First-principles data

Li<sub>8</sub>HfO<sub>6</sub> (lithium hafnium oxide) (No. 148) was studied in HSE06@PBE, where its calculated largest energy gap near the Fermi level equals 7.202 eV and its calculated electronic gap between occupied and empty levels equals 7.202 eV.
Within HSE06, a substitutional I impurity at the Se site (ISe) in antifluorite dilithium selenide (1 in 16) is found to have a calculated largest energy gap near the Fermi level of 3.556 eV and a calculated electronic gap between occupied and empty levels of 0.000 eV.
Neutral P on the As site (PAs) (site 3 of 6) in Al<sub>7</sub>PAs<sub>6</sub> (No. 160) (56-atom cell) was studied in PBE0, where its calculated largest energy gap near the Fermi level equals 2.638 eV and its calculated electronic gap between occupied and empty levels equals 2.638 eV.
Within PBE, Ba<sub>2</sub>Bi<sub>2</sub>O<sub>2</sub>Se<sub>3</sub> (No. 12) is found to have a calculated largest energy gap near the Fermi level of 1.439 eV and a calculated electronic gap between occupied and empty levels of 1.439 eV.
Mg<sub>2</sub>Zr<sub>3</sub>O<sub>8</sub> (magnesium zirconium oxide) (No. 186) was studied in rSCAN, where its calculated largest energy gap near the Fermi level equals 4.568 eV and its calculated electronic gap between occupied and empty levels equals 4.568 eV.
Within HSE06, a substitutional Ge impurity at the Sn site (GeSn) in chalcopyrite cadmium tin diarsenide (No. 122) (1 in 8) is found to have a calculated largest energy gap near the Fermi level of 0.216 eV and a calculated electronic gap between occupied and empty levels of 0.216 eV. Experiment gives undoped CdSnAs2 (chalcopyrite, I-42d) a band gap of 0.26 eV (0 K).
Within LDA, a neutral In vacancy in double perovskite Cs2AgInBr6 (Fm-3m) (40-atom cell) (remark: doubtful) is found to have a calculated largest energy gap near the Fermi level of 0.979 eV. In experiments on undoped Cs2AgInBr6 (Fm-3m), the optical gap is 2.36 eV (powder, diffuse reflectance).
Within PBE0@PBE, a substitutional Mg impurity at the Zn site (MgZn) (next to 3 S and 1 Se) in ordered ZnS<sub>0.5</sub>Se<sub>0.5</sub> (No. 160) (1 in 14) is found to have a calculated largest energy gap near the Fermi level of 3.414 eV and a calculated electronic gap between occupied and empty levels of 3.414 eV.
Within HSEsol, a neutral Nb vacancy in KNbO3 (Pm) (30-atom cell) is found to have a calculated largest energy gap near the Fermi level of 1.561 eV, a calculated electronic gap between occupied and empty levels of 1.172 eV, a net spin magnetic moment per cell of 3 μB and a maximum atom-resolved spin moment of 0.624 μB.
Sn2Si3Ge5 (Cm) was studied in mBJ, where its calculated largest energy gap near the Fermi level equals 0.788 eV and its calculated electronic gap between occupied and empty levels equals 0.788 eV.
A substitutional N impurity at the P site (NP) in Ga<sub>3</sub>PAs<sub>2</sub> (No. 8) (1 in 6) was studied in HSE06, where its calculated largest energy gap near the Fermi level equals 1.022 eV and its calculated electronic gap between occupied and empty levels equals 1.022 eV.
Within RPBE, MgZnO2 (P3m1) is found to have a calculated largest energy gap near the Fermi level of 1.907 eV and a calculated electronic gap between occupied and empty levels of 1.907 eV. As measured, Mg0.5Zn0.5O (alloy) has a band gap of 4.5 eV (film).
Within PBE+D3(BJ), Ga2Al2As3Sb (C2) is found to have a calculated largest energy gap near the Fermi level of 0.834 eV and a calculated electronic gap between occupied and empty levels of 0.834 eV.
Within HSE06@PBE, B1 magnesium sulphide is found to have a calculated largest energy gap near the Fermi level of 3.851 eV and a calculated electronic gap between occupied and empty levels of 3.851 eV.
Within HSE06@PBE, neutral Al on the Ga site (AlGa) (6-fold site) in GaAlO<sub>3</sub> (gallium aluminum oxide) (No. 1) (30-atom cell) is found to have a calculated largest energy gap near the Fermi level of 4.837 eV and a calculated electronic gap between occupied and empty levels of 4.837 eV. Experiment gives GaAlO3 (alloy, R-3c) a band gap of 6.45 eV (film, XPS energy-loss onset).
A substitutional Al impurity at the Sn site (AlSn) (site 1 of 3) in ordered Sn<sub>0.5</sub>Si<sub>0.5</sub>C (No. 156) (1 in 9) was studied in HSE06, where its calculated largest energy gap near the Fermi level equals 1.445 eV and its calculated electronic gap between occupied and empty levels equals 0.000 eV.
Within PBEsol, a neutral missing Ca atom (VCa) in calcium carbodiimide (CaCN<sub>2</sub>) (No. 12) (under -0.5% of biaxial strain in the (0001) plane, 32-atom cell) (remark: doubtful: the moment doesn't fit the electron count, so bands are partly filled on this k-mesh) is found to have a calculated largest energy gap near the Fermi level of 3.462 eV and a calculated electronic gap between occupied and empty levels of 0.000 eV.
Within PBE0@PBE, a substitutional Zn impurity at the Cd site (ZnCd) in Cs<sub>2</sub>CdSe<sub>2</sub>O<sub>6</sub> (No. 166) (1 in 4) is found to have a calculated largest energy gap near the Fermi level of 6.196 eV and a calculated electronic gap between occupied and empty levels of 6.196 eV.
Within rev-vdW-DF2, a substitutional As impurity at the S site (AsS) (site 2 of 4) in WSSe (No. 156) (1 in 12) is found to have a calculated largest energy gap near the Fermi level of 0.540 eV and a calculated electronic gap between occupied and empty levels of 0.000 eV. In experiments on WSSe (P3m1), the optical gap is 1.84 eV (film, 1 layer, photoluminescence band centre).
ordered Si<sub>0.25</sub>Ge<sub>0.75</sub> (No. 115) was studied in HSE06@PBE, where its calculated largest energy gap near the Fermi level equals 0.840 eV and its calculated electronic gap between occupied and empty levels equals 0.840 eV.
Within HSE06@PBE, a neutral O interstitial in InGa2Al3N6 (Cm) (36-atom cell) is found to have a calculated largest energy gap near the Fermi level of 3.278 eV and a calculated electronic gap between occupied and empty levels of 3.278 eV.
boron subphosphide (B<sub>6</sub>P) (No. 166) was studied in PBE+D3, where its calculated largest energy gap near the Fermi level equals 2.503 eV and its calculated electronic gap between occupied and empty levels equals 2.503 eV. Measurements on it find a band gap of 3.3 eV (300 K, indirect).
silver orthovanadate (Ag<sub>3</sub>VO<sub>4</sub>) (No. 2) was studied in vdW-DF-cx, where its calculated largest energy gap near the Fermi level equals 0.872 eV and its calculated electronic gap between occupied and empty levels equals 0.872 eV.
Within PBEsol, a freestanding sheet of PtPdS<sub>4</sub> (platinum palladium sulfide) is found to have a calculated largest energy gap near the Fermi level of 1.137 eV and a calculated electronic gap between occupied and empty levels of 1.137 eV.
Zn substituting for Ag (next to 3 Br and 3 Cl) in Ag3ClBr2 (P-3m1) (1 in 12) was studied in PBE+D4, where its calculated largest energy gap near the Fermi level equals 0.416 eV and its calculated electronic gap between occupied and empty levels equals 0.000 eV.
Within PBEsol+D3(BJ), GeSi<sub>5</sub>C<sub>6</sub> (No. 156) is found to have a calculated largest energy gap near the Fermi level of 1.604 eV and a calculated electronic gap between occupied and empty levels of 1.604 eV.
Within HSE06@PBE, LiAuO (lithium gold oxide) (No. 67) is found to have a calculated largest energy gap near the Fermi level of 1.734 eV and a calculated electronic gap between occupied and empty levels of 1.734 eV.
Within r2SCAN, RbCuO (rubidium copper oxide) (No. 139) is found to have a calculated largest energy gap near the Fermi level of 1.546 eV and a calculated electronic gap between occupied and empty levels of 1.546 eV.
Within LDA, ScCu<sub>3</sub>In<sub>2</sub>O<sub>6</sub> (scandium copper indium oxide) (No. 12) is found to have a calculated largest energy gap near the Fermi level of 1.029 eV and a calculated electronic gap between occupied and empty levels of 1.029 eV.
A neutral F interstitial in wurtzite AlP (P63mc) (36-atom cell) was studied in r2SCAN, where its calculated largest energy gap near the Fermi level equals 2.283 eV and its calculated electronic gap between occupied and empty levels equals 0.000 eV. In experiments on undoped AlP (F-43m), the band gap is 2.45 eV (300 K, indirect).
A neutral missing Se atom (VSe) (site 1 of 5) in ordered Mg<sub>0.2</sub>Cd<sub>0.8</sub>Se (No. 8) (30-atom cell) was studied in HSE06@PBE, where its calculated largest energy gap near the Fermi level equals 1.470 eV and its calculated electronic gap between occupied and empty levels equals 1.470 eV.
Within PBEsol, Ga4NP3 (P-4m2) is found to have a calculated largest energy gap near the Fermi level of 0.547 eV and a calculated electronic gap between occupied and empty levels of 0.547 eV.